We ran PET-MAD-S 1.6+D3(BJ) (machine-learned potential) on InB2AlP4 in Amm2, #38 (-1% uniaxial strain along [001]) and found that its lowest zone-center optical phonon frequency (negative if imaginary) is 68.55 cm^-1.

We ran revPBE on RuCoAl2 in P4/mmm and found that its lowest zone-center optical phonon frequency (negative if imaginary) is 174.2 cm^-1.

When Pb2ScSbO6 in P4/mmm, #123 (+3.6% biaxial strain in the (100) plane) is calculated with r2SCAN, the volume per atom is 14.0 Å^3/atom.

We ran r2SCAN on ZnSn2MgO4 in P4mm, #99 and found that its average electron effective mass is 0.37 m_0.

In experiments on FeNi2 (alloy, Fm-3m), the saturation moment per atom is 1.444 μB (2 K, SQUID). When FeNi2 in I4/mmm is calculated with PBE, the magnetic moment per atom is 1.25 μ_B/atom.

We ran SevenNet-l3i5 (machine-learned potential) on AlRuCo in F-43m, #216 and found that its volume per atom is 15.5 Å^3/atom.

When Co8SiGe3 in P-6m2, #187 (at 2.5 GPa) is calculated with LAK, the density of states within about 0.4 eV of the Fermi energy is 0.857 states/eV per atom.

We ran PBE on a sheet of FeMg2O6 (remark: doubtful: the run may have ended in a false, metastable or unconverged electronic or spin state) and found that its density of states within about 0.2 eV of the Fermi energy is 1.382 states/eV per atom, its spin polarization ratio near the Fermi energy is -4.06 % and its largest on-site spin moment is 2.215 Bohr magnetons.